Calculated properties

tetragonal NaAg4Cl5 (I4/mmm), uniaxial [001] strain of +0.75% by r²SCAN+D4 => volume 21.2 Å³ per atom
NaCl-type gallium phosphide by PET-MAD-S 1.6 (machine-learned potential) (remark: without LO-TO splitting) => highest zone-center phonon frequency 132 cm⁻¹ [measured: GaP (F-43m): highest zone-centre phonon = 364.8 cm⁻¹ (far-infrared ellipsometry)]
monoclinic InGaBAlP4 (Pm), uniaxial [001] strain of -2.4% by r²SCAN => volume 19.1 Å³ per atom
orthorhombic Sc4AsP2Te (Cmmm) by GGA-PBEsol => formation energy -1.42 eV per atom
CaTe (P63/mmc) by GGA-PBEsol (remark: without LO-TO splitting) => highest zone-center phonon frequency 251 cm⁻¹
tetragonal ordered TiSi0.75Ge0.25S (I-42m) by OFR2 => volume 14.9 Å³ per atom
trigonal PtTiNb2S8 (P3m1), (0001)-plane biaxial strain: +2.4% by HSE06+D3(BJ) => volume 18.5 Å³ per atom
tetragonal CaZnIn (I4/mmm) by PET-OMat-S (machine-learned potential) => lowest optical phonon at the zone centre (negative if imaginary) 17.54 cm⁻¹